Calculated properties

With HSE06, we obtain for the (010) surface plane of Al3PAsSb (Imm2) (8.2 Å thin film) an electron affinity χ of 4.00 eV. Calculations on a two-dimensional (2D) nanosheet of PbSnO2 (P4mm) (thickness of 3 layers) with LDA (remark: doubtful) yield an electron affinity χ of 5.54 eV. Calculations on a sheet of MoSeTe (R3m) (3 layers) with LDA (remark: doubtful) yield an electron affinity χ of 5.15 eV. With r2SCAN, we obtain for the (001) surface of rock-salt PbSe (Fm-3m) (18.6 Å film) an electron affinity χ of 3.52 eV. As measured, PbSe (Fm-3m) has an electron affinity of 4.2 eV. Calculations on the (0001) surface of GaAlO3 (R-3) (13.4 Å film) with HSE06@PBE yield an electron affinity χ of 2.60 eV. With PBE0@PBE, we obtain for the (0001) surface plane of hexagonal Li3Sb (P63/mmc) (16.7 Å thin film) an electron affinity χ of 1.95 eV. Experiment gives Li3Sb (hexagonal, P63/mmc) an electron affinity of 2.9 eV (n-type photocathode). Calculations on the (100) surface plane of GaAl2SbAs2 (I-4m2) (8.4 Å thin film) with PBE+D3 yield an electron affinity χ of 4.04 eV. With r2SCAN, we obtain for the (0001) surface plane of ordered Sn0.5Ge0.5 (R-3m) (H-terminated 14.4 Å slab) an electron affinity χ of 4.54 eV. With HSEsol, we obtain for the (110) surface plane of zinc-blende AlAs (F-43m) (8.1 Å thin film) an electron affinity χ of 4.08 eV. As measured, AlAs (zincblende, F-43m) has an electron affinity of 3.51 eV (298 K). With rev-vdW-DF2, we obtain for a two-dimensional (2D) nanosheet of α-GeS (thickness of 2 layers) an electron affinity χ of 3.69 eV. In the lab, GeS (Pnma) shows an electron affinity of 4.11 eV (photoemission ionisation energy minus band gap). Calculations on a sheet of Pb3SO6 (P21/m) (1 layer) with rev-vdW-DF2 yield an electron affinity χ of 3.44 eV. Calculations on the (100) surface plane of B3Sb2As (Imm2) (7.2 Å thin film) with LDA yield an electron affinity χ of 4.77 eV. With rev-vdW-DF2, we obtain for a two-dimensional (2D) nanosheet of B2CSe (R3m) (thickness of 2 layers) (remark: doubtful) an electron affinity χ of 3.62 eV. With r²SCAN+SOC, we obtain for the (11-20) surface plane of PTaC2 (R3m) (6.1 Å thin film) an electron affinity χ of 3.83 eV. With PBEsol, we obtain for the (010) surface plane of SnSi2Ge3 (Imm2) (H-terminated 18.2 Å slab) an electron affinity χ of 3.71 eV. Calculations on the (11-20) surface of BaTlSiH (P3m1) (4.5 Å film) with HSE06@PBE yield an electron affinity χ of 3.11 eV.